DFT results

orthorhombic Ga2 Ge1 O5 (space group Pnnm, #58) by DFT-HSE06 -> calculated minimum direct band gap 4.50 eV, calculated SOC-corrected band gap 4.50 eV, mass per unit volume 4.92 g cm⁻³, energy relative to competing phases -4 meV atom⁻¹; vs observed: density = 4.98 g/cm³
luzonite-type In₃GaAs₄ (space group P-43m, #215) by DFT-HSE06 -> calculated minimum direct band gap 0.50 eV, calculated SOC-corrected band gap 0.37 eV, mass per unit volume 5.49 g cm⁻³, energy relative to competing phases 14 meV atom⁻¹; vs observed: In0.75Ga0.25As (alloy, F-43m): band gap = 0.57 eV (12 K, band-to-band photoluminescence peak); In3GaAs4 (alloy, F-43m): band gap = 0.57 eV (13 K, photoluminescence)
tetragonal silver gallium disulfide by DFT-HSE06 -> calculated minimum direct band gap 2.29 eV; vs observed: band gap = 2.7 eV (77 K, photoluminescence excitation)
trigonal Hf2 Se6 Zr1 (space group P-3m1, #164) by DFT-HSE06 -> calculated minimum direct band gap 1.85 eV, calculated SOC-corrected band gap 0.82 eV
α-lithium metagallate by DFT-r2SCAN -> calculated minimum direct band gap 5.08 eV; vs observed: LiGaO2 (Pna21): band gap = 5.6 eV (powder, optical band gap)
orthorhombic Ba1 Ce1 O4 Sr1 (space group Pnma, #62) by DFT-HSE06 -> calculated minimum direct band gap 3.47 eV
monoclinic Co3 Mg8 Mn3 O16 (space group C2/m, #12) by r²SCAN+U -> calculated minimum direct band gap 1.35 eV
orthorhombic Ba1 Nb2 O4 (space group P2₁2₁2₁, #19) by DFT-HSE06 -> calculated minimum direct band gap 1.53 eV